Within PET-OMAD-S (machine-learned potential), Zr2Ga in I4/mcm is found to have a volume per atom of 20 Å3/atom. As measured, Zr2Ga (I4/mcm) has a volume of 20.39 Å³/atom (diffraction).

A neutral In vacancy (site 3 of 4) in In4Ga3As7 in Cm (42-atom cell, from the pure elements) was studied in GGA-PBEsol, where its formation energy equals 2.8 eV.

Within revPBE, neutral Va_O in ReO3-type tungsten trioxide (O-rich limit, 32-atom supercell) (remark: doubtful: it includes the strain energy of another functional's geometry) is found to have a formation energy of 3.1 eV.

The (112̄0) facet of wurtzite gallium arsenide in #186 (t_film = 6.0 Å) was studied in WC, where its E_vac − E_CBM equals 4.4 eV. Experiment gives GaAs (F-43m) an electron affinity of 4.07 eV (300 K).